| Compound | Space group | System | experimental value | Method | Volume per atom [Å^3/atom] |
|---|---|---|---|---|---|
| Nb8Al2C3N3 | P-3m1 | - | - | DFT (PBE) | 12.8 |
| Pt6GeSi2 | P31m | 8 GPa | - | MS2 | 14.1 |
| pyrargyrite silver thioantimonite | R3c | ε_biax = -2.4% in the (0001) plane | unstrained Ag3SbS3 (R3c): volume 21.94 Å³/atom (diffraction) | PET-OMat-S+D3(BJ) (machine-learned potential) | 21.1 |
| Au2AlSn | P-6m2 | - | - | DFT (LDA) | 19.9 |
| ZnTe (zinc telluride) | F-43m | - | volume 28.08 Å³/atom (diffraction) | DFT (LDA) | 27.1 |
| CSi3 | P3m1 | - | - | PET-MAD-S 1.6 (machine-learned potential) | 14.5 |
| YHg | Pm-3m | - | volume 24.92 Å³/atom (diffraction) | rSCAN | 25.5 |
| Sn | Pm-3m | - | Sn (I41/amd): volume 27.06 Å³/atom (298 K, diffraction) | WC | 27.9 |
| Ge3N4 | P31c | -1.5% biaxial strain in the (11-20) plane | - | CHGNet 0.3.0 (machine-learned potential) | 12.6 |
| MnNi | Amm2 | - | MnNi (P4/mmm): volume 11.89 Å³/atom (diffraction) | optB88-vdW | 11.2 |
| GaAl2As3 | Imm2 | 4.5 GPa | - | GFN1-xTB (tight binding) | 21.1 |
| MgZnO2 | P3m1 | - | - | MACE-MPA-0 (machine-learned potential) | 12.3 |
| ordered SnS1.25Te0.75 | Cm | - | - | PBE+D3(BJ) | 25.9 |
| Fe2PBr | R-3m | 6 GPa | - | DFT (PBE) | 14.5 |
| wurtzite InN | P63mc | - | volume 15.39 Å³/atom (diffraction) | DFT (PBEsol) | 15.4 |
| TlInS3 | R3m | - | - | vdW-DF | 25.8 |